cubic InN by optPBE-vdW => V/N 16.3 A^3/atom [experimental value: InN (P63mc): volume 15.39 Å³/atom (diffraction)]
PtSi2 (No. 225) by r²SCAN => volumetric mass density 8.701 g/cm3, average nearest-neighbor distance 2.497 angstrom, a-axis length 5.767 angstrom, average distance from the Si site to its 4 nearest neighbors 2.497 angstrom
SnHfSiGeO7 (No. 1), uniaxial [001] strain of -3.6% by PBEsol => static dielectric constant κ 20.2
TaVB4 (P6/mmm) by rVV10 => theoretical energy band gap 0.00 eV
Ga4AlN2As3 (R3m) by PET-OMAD-S (machine-learned potential) => softest optical mode frequency at q = 0 (negative if unstable) 42.97 cm⁻¹
MoNi4 (I4/m) by LDA => formation energy from the elements -0.13 eV atom⁻¹
Cu2ZnSnS4 (I-42m), +1.5% uniaxial strain along [100] by PBEsol => strain energy Es 0.677 meV atom⁻¹, uniaxial normal stress (compression negative) 0.768 GPa
Ti4Mo3Pt (No. 47) by PBEsol => theoretical energy band gap 0.00 eV
CuAsS (No. 164), (10-10)-plane biaxial strain: -0.8% by r²SCAN (remark: without LO-TO splitting) => highest phonon wavenumber at q = 0 (without LO–TO splitting) 371 cm⁻¹
ordered KCd0.5Zn0.5P (No. 187) by HSE06 => theoretical energy band gap 0.94 eV
NaGeAs (No. 186) by WC => formation energy from the elements -0.29 eV atom⁻¹
ordered Zn0.5Hg0.5PbO3 (No. 146) by TM => V/N 13.4 A^3/atom
RbZn4P3 (No. 166) by PBEsol => stiffness matrix element C33 88.92 GPa, stiffness matrix element C44 26.14 GPa, Poisson's ratio (Hill) 0.251, longitudinal wave velocity of the polycrystalline aggregate 4.732 km/s, isotropic aggregate VS 2.730 km/s, θD^el 332.7 K
La3ZnN3 (No. 123) by vdW-DF => formation energy from the elements -1.30 eV atom⁻¹
LaCo2PbSi (I4mm) by mBEEF => density of states N(E) averaged over approximately EF ± 0.2 eV 0.511 states/eV per atom
KNaS (No. 129) by PET-OMat-S+D3(BJ) (machine-learned potential) => V/N 27.2 A^3/atom
HfZrTiTe3S3 (No. 1) by BEEF-vdW => formation energy from the elements -1.14 eV atom⁻¹
ordered Ga0.5Al0.5N (No. 160), under 6 GPa by r²SCAN => a-axis length 3.108 angstrom, unit-cell edge length c 15.23 angstrom, volumetric mass density 4.876 g/cm3, average nearest-neighbor distance 1.885 angstrom, d_min(Al–first shell) 1.865 angstrom, maximum first-shell Al–neighbour separation r_max 1.888 angstrom
Sb2S3 (No. 14), (010)-plane biaxial strain: +0.8% by rVV10 => V/N 26.9 A^3/atom [experimental value: unstrained Sb2S3 (Pnma): volume 24.33 Å³/atom (225 K, diffraction)]
AgGaGeO4 (No. 82) by TASK => effective mass of electrons 0.38 m_0
ilmenite-type MnNiO3, (0001)-plane biaxial strain: -3% by PBEsol => highest spin magnetic moment among all atomic sites 2.173 Bohr magnetons, strain energy Es 20.27 meV atom⁻¹, average in-plane stress (tensile positive) -12.25 GPa [experimental value: unstrained MnNiO3 (R-3): ordered moment 2.2 μB (for Mn, neutron diffraction)]
Rb3AuCl2 (No. 71) by PBEsol => static dielectric constant κ 5.9
IrPS (P213) by HSE06 => theoretical energy band gap 2.67 eV
3R-NbS2, (0001)-plane biaxial strain: +0.5% by LDA (VWN) => density of states N(E) averaged over approximately EF ± 0.2 eV 0.962 states/eV per atom, mean Fermi speed 2.247 10⁵ m/s